Kr (Pm-3n)
functional: vdW-DF2
calculated minimum direct band gap: 6.412 eV
experimental value: Kr (Fm-3m): band gap = 11.59 eV

Cu4TiTe4 (I-42m), -0.75% axial strain in the [110] direction
functional: HISS+SOC
calculated minimum direct band gap: 1.879 eV

RbInSe (Cmcm)
functional: HISS
calculated minimum direct band gap: 0.640 eV
directionally averaged hole effective mass (harmonic mean): 0.126 mₑ

Li6OTe2 (P-3m1)
functional: HSE06 hybrid DFT
calculated minimum direct band gap: 2.375 eV
directionally averaged hole effective mass (harmonic mean): 0.449 mₑ